crystal  symmetry  case  functional  calculated smallest valence-to-conduction band gap at the same k-point [eV]  experiment
h-BN  -  -  GW (G₀W₀@PBE)  5.145  BN (hexagonal (layered), P63/mmc): smallest direct gap 6.42 eV (film, 300 K, photocurrent excitation spectroscopy)
ScInSe₂Te  #160  -  PBE  0.796  -
Sn₂Si₃  #8  -1% biaxial strain in the (001) plane  LDA  0.311  -
wurtzite CdTe  #186  -  LDA  0.530  CdTe (P63mc): band gap 1.47 eV (film, UV-Vis absorption)
In₂Ga₂SSe₃  #156  -2% biaxial strain in the (0001) plane  HSE06  1.800  -
YSc₂Ga₂N₅  #44  +1.6% uniaxial strain along [001]  PW91  0.980  -
LiAsO2  R-3m  on the lattice of LiSbO2  GW (G₀W₀@PBE)  2.069  -
MgZnHf₂O₆  #146  -  HSE06@PBE  6.082  -
anatase-type ZrO₂  -  -3% biaxial strain in the (110) plane  HSE06  5.601  unstrained ZrO2 (monoclinic, P21/c): smallest direct gap 5.3 eV (electron energy loss spectroscopy)
MgZnO₂  #31  at 5 GPa  GW (G₀W₀@PBE)  3.672  MgZnO2 (alloy, P63mc): band gap 4.5 eV (film)
Zn₃SeTe₂  #156  -  HSE06@PBE  1.529  -
LuAlHfO₅  #38  at 2 GPa  mBJ  5.402  -